First-principles data

LuS2 (P4/nmm), (100) surface by r2SCAN+rVV10 → valence band maximum below the vacuum level 5.60 eV
sulvanite Cu3NbTe4 (P-43m), temperature: 300 by Boltzmann equation in r2SCAN → direction-averaged lattice contribution to the thermal conductivity at 300 K from Boltzmann transport theory at the r2SCAN level 5.05 W m-1 K-1, 300 K lattice thermal conductivity (LTC) in the lowest-κ direction from r2SCAN Boltzmann transport calculations 5.05 W m-1 K-1, κL anisotropy (max/min) at 300 K from the r²SCAN phonon BTE 1.00, average phonon broadening relative to mode frequency at 300 K from the BTE with the r2SCAN functional 1.06 %, fractional contribution of intermode tunnelling to κph at T = 300 K from the phonon Boltzmann equation in r2SCAN 0.94 %
HfZrMoTe2 (I4mm, tetragonal) by r2SCAN+D4 → average volume per atom 23.8 Å³/atom
Th2S3-type titanium(III) oxide (Pnma, orthorhombic) by r2SCAN → incompressibility 259 GPa [experimental value: bulk modulus 296 GPa (powder, synchrotron X-ray diffraction in a diamond anvil cell)]
CaTi2SnO6 (R3, rhombohedral) by Meep, on r2SCAN with the gap of HSE06 → zone efficiency of a planar lens at 633 nm 61 %
Mg2Ti3O8 (Pmn2_1, orthorhombic) by r2SCANh → calculated energy gap 4.12 eV
Ta4C3P(10-11) surface (P6_3/mmc, hexagonal) by r2SCAN+rVV10 → E_surf 2.69 J/m²
silicon monoselenide (Cmc2_1, orthorhombic) by r2SCAN+D4 → ρ_calc 3.98 g/cm³, formation energy with respect to competing phases 413 meV/atom